Simulation summary

compound, space group, system, experimental value, theory, remark, result
orthorhombic CrCl2, #58, -, -, vdW-DF-cx, -, calculated band-gap energy 0.83 eV
wurtzite CuH, -, -, -, vdW-DF2, -, calculated band-gap energy 0.52 eV
layered LiCoO2, #166, -, -, PBE0, -, elastic constant C33 252 GPa; elastic constant C44 63.3 GPa; elastic constant C66 157 GPa
monoclinic K3GdF6, #14, -, "a = 6.376, b = 6.592 Å (single crystal, single-crystal X-ray diffraction, on the paper's own axes)", vdW-DF-cx, -, lattice parameter along the a axis 6.365 Å; unit-cell edge length b 6.641 Å; length of lattice vector c 11.019 Å; unit cell parameter beta 124.31 deg
eulytine (Bi4Si3O12), -, -, -, revTPSS, -, isotropic shear modulus 53.0 GPa; effective isotropic Young modulus Y 124 GPa; polycrystalline Poisson's ratio ν 0.169; elastic constant C11 138 GPa; elastic constant C12 24.5 GPa; elastic constant C13 24.5 GPa
CaMg2Bi2, P-3m1, -, -, PBE+D3, -, heat of formation -0.56 eV/atom
CePO4, P21/c, -, -, r²SCAN+D3, -, net spin moment 0.17 μ_B/atom
fluorite-type SrCl2, -, -, -, r²SCAN+D4, without LO-TO splitting, highest-frequency Γ mode without LO–TO splitting 187 cm^-1
orthorhombic Rb2AgVS4, #70, -, -, RPBE, -, calculated smallest direct gap 1.50 eV
α-Zn3P2, #137, -, "longitudinal speed of sound = 5181 m/s (polycrystal, ultrasonic), transverse speed of sound = 2501 m/s, or 2.501 km/s (polycrystal, ultrasonic), Debye temperature = 369 K (tetragonal, 160 K)", r²SCAN+D4, -, v_L 5.23 km/s; speed of sound (shear) 2.91 km/s; θ_Debye 366 K
cotunnite (PbCl2), Pnma, -, cohesive energy = 2.74 eV per atom (heats of formation), r2SCAN, -, cohesive energy (E_c) 3.20 eV/atom
hexagonal La2O3, -, -, band gap = 5.5 eV (optical edge), PBE0, -, calculated band-gap energy 6.03 eV
cubic double perovskite Ba2YbTaO6, -, -, -, revPBE, -, spin magnetic moment μ_S on the ytterbium atom 0.82 μ_B
trigonal Rb3Sb2Br9, #164, -, -, r²SCAN+rVV10, -, heat of formation -1.27 eV/atom
LiSrAlF6, P-31c, -, optical gap = 10.4 eV (optical absorption edge), r²SCANh, -, calculated smallest direct gap 9.47 eV
forsterite (Mg2SiO4), #62, -, "band gap = 8.7 eV (forsterite, 300 K, normal-incidence specular reflectance)", rev-vdW-DF2, -, calculated smallest direct gap 4.76 eV
Cu2MnAl Heusler alloy, #225, -, saturation moment per atom = 0.9 μB, vdW-DF2, -, net spin moment 0.88 μ_B/atom
sulvanite Cu3VS4, P-43m, -, -, revTPSS, without LO-TO splitting, highest-frequency Γ mode without LO–TO splitting 444 cm^-1
β-Ag8SnSe6, -, -, "a = 11.07 Å (β', 298 K, on the paper's own axes)", PBE, it relaxed far from the starting structure, lattice parameter along the a axis 8.089 Å; unit-cell edge length b 7.929 Å; length of lattice vector c 11.246 Å
cubic Co2VGa, #225, based on the r2SCAN crystal structure, "formation enthalpy = -113.6 kJ/mol (powder, 298 K, high-temperature direct synthesis calorimetry)", RPA, from ferromagnetic hcp Co, heat of formation -0.27 eV/atom
celestine (SrSO4), #62, -, volume = 12.79 Å³/atom (diffraction), revTPSS, -, average volume per atom 13.0 Å³/atom
BaEu2ZnO5, Pnma, -, -, PBE, -, net spin moment 1.33 μ_B/atom
orthorhombic PrPt, #62, -, -, vdW-DF-cx, -, lattice parameter along the a axis 7.302 Å; unit-cell edge length b 4.587 Å; length of lattice vector c 5.701 Å
cubic Ni2SiO4, #227, -, "C44 = 106 GPa (single crystal, 293 K, Brillouin spectroscopy)", MS2, -, elastic constant C33 370 GPa; elastic constant C44 96.8 GPa; elastic constant C66 96.8 GPa
tetragonal Na2Ti2Sb2O, #139, -, -, BEEF-vdW, -, heat of formation -1.07 eV/atom
L12 FePt3, -, -, a = 3.87 Å, BLYP, -, lattice parameter along the a axis 3.980 Å
wolframite-type MgWO4, -, -, "static permittivity = 18 (298 K, eps11 component, 5-500 kHz)", HSE06+D3, -, total (electronic + ionic) dielectric constant 12.8
cubic TlI, -, -, zone-centre TO phonon = 52 cm⁻¹ (CsCl type), vdW-DF-cx, without LO-TO splitting, highest-frequency Γ mode without LO–TO splitting 38 cm^-1
hexagonal ZrCl3, #193, -, -, PBE, -, net spin moment 0.00 μ_B/atom
CsOs2O6, Fd-3m, -, "a = 10.148 Å (beta-pyrochlore, cubic, 300 K, powder XRD)", BLYP, -, lattice parameter along the a axis 10.353 Å
hexagonal Ti5Ge3, #193, -, "a = 7.552, c = 5.234 Å (Mn5Si3 type (D8_8), X-ray diffraction)", rev-vdW-DF2, -, lattice parameter along the a axis 7.540 Å; length of lattice vector c 5.178 Å
erlichmanite (OsS2), -, based on the r2SCAN crystal structure, "optical gap = 2.0 eV (300 K, direct)", HSE06, -, calculated band-gap energy 0.78 eV